{"compound": "hexagonal Cr3 Fe3 Ir2", "space_group": "No. 187", "method": "RPBE", "remark": "doubtful: it includes the strain energy of another functional's geometry", "E_form [eV atom⁻¹]": 0.1}
{"compound": "Ga3P2As", "space_group": "P3m1", "method": "HSE06", "computed Eg^dir [eV]": 1.880}
{"compound": "fcc cobalt", "method": "PBEsol", "elastic constant C12 [GPa]": 200.9, "elastic constant C44 [GPa]": 169.3, "max. atomic spin moment ms [Bohr magnetons]": 1.678, "isotropic Poisson ratio (VRH)": 0.293, "longitudinal wave speed cL in a polycrystal [km s⁻¹]": 6.602, "isotropic aggregate VS [km s⁻¹]": 3.572, "lab value": "C12 160 GPa (298 K), C44 92 GPa (298 K), Poisson's ratio 0.337 (β (fcc), 298 K); Co (P63/mmc): transverse speed of sound 3.04 km/s; Co (cubic close-packed (fcc), nanocrystalline, Fm-3m): ordered moment 1.8 μB (film, 21.6 nm, for Co, 300 K, SQUID magnetometry); Co (hcp, P63/mmc): longitudinal speed of sound 5798 m/s (polycrystal)"}
{"compound": "rhombohedral Ga1 In3 O6", "space_group": "No. 146", "method": "r2SCAN", "average electron effective mass [mₑ]": 0.20}
{"compound": "tetragonal Hf1 O8 Si2 Sn1", "space_group": "No. 119", "system": "-1% (001) biaxial strain", "method": "PBEsol", "lattice strain perpendicular to the (001) planes [%]": 0.669}
{"compound": "monoclinic Ge3 N8 Si3", "space_group": "No. 5", "system": "+2.4% [001] uniaxial strain, lateral dimensions fixed", "method": "LDA", "mean NN distance [angstrom]": 1.768, "minimum distance from Si to its nearest neighbors [angstrom]": 1.738, "largest Si–ligand distance in the first coordination shell [angstrom]": 1.766}
{"compound": "trigonal Co2 Cu1 Ni2 Pd1", "space_group": "No. 156", "system": "-1% [0001] uniaxial strain", "method": "PBE", "density of states within about 0.4 eV of the Fermi energy [states/eV per atom]": 1.171, "spin polarization P close to the Fermi level [%]": -67.71, "max. atomic spin moment ms [Bohr magnetons]": 1.835, "E(ε) − E(0) [meV per atom]": 1.098, "tension-positive uniaxial stress [GPa]": -2.721}
{"compound": "tetragonal Ag2 Al1 Ga1 S4", "space_group": "No. 82", "method": "PBEsol", "hole effective mass mh* harmonically averaged over directions [mₑ]": 0.516, "G_VRH [GPa]": 21.49, "E_VRH [GPa]": 58.74, "elastic constant C11 [GPa]": 94.73, "elastic constant C12 [GPa]": 65.71}
{"compound": "monoclinic Ge5 P8 Si1", "space_group": "No. 6", "system": "P = 2 GPa", "method": "r2SCAN", "largest Si–ligand distance in the first coordination shell [angstrom]": 2.276, "volume change [%]": -3.040}
{"compound": "AgGa2", "space_group": "P4/mmm", "method": "r2SCAN", "remark": "doubtful: it includes the strain energy of another functional's geometry", "E_form [eV atom⁻¹]": 0.1}
{"compound": "Ag3Au", "space_group": "Cmmm", "system": "on the lattice of Ag3In", "method": "PBEsol", "density of states within about 0.2 eV of the Fermi energy [states/eV per atom]": 0.288}
{"compound": "monoclinic Br1 Mn1 S2 Sb1", "space_group": "No. 12", "system": "FM", "method": "PBEsol", "E_form [eV atom⁻¹]": -0.5}
{"compound": "Mn2P2S3Se3", "space_group": "Cm", "system": "-1% biaxial strain in the (001) plane", "method": "PBE0", "max. atomic spin moment ms [Bohr magnetons]": 4.435, "lab value": "unstrained MnPS1.5Se1.5 (alloy, layered rhombohedral, MnPSe3 type, R-3): ordered moment 4.37 μB (for Mn, 15 K, neutron magnetic PDF)"}
{"compound": "Ni3PSn2Cl", "space_group": "R3m", "system": "+2% uniaxial strain along [11-20]", "method": "PET-OMat-S (machine-learned potential)", "atomic volume [A^3/atom]": 17}
{"compound": "hexagonal Ga1 N5 Sr6", "space_group": "No. 193", "method": "optB88-vdW", "computed bandgap [eV]": 0.5}
{"compound": "rhombohedral aluminum sulfide", "space_group": "No. 148", "system": "fixed Cr₂S₃ cell", "method": "CHGNet 0.3.0 (machine-learned potential)", "remark": "without LO-TO splitting", "top zone-centre optical mode [cm-1]": 474}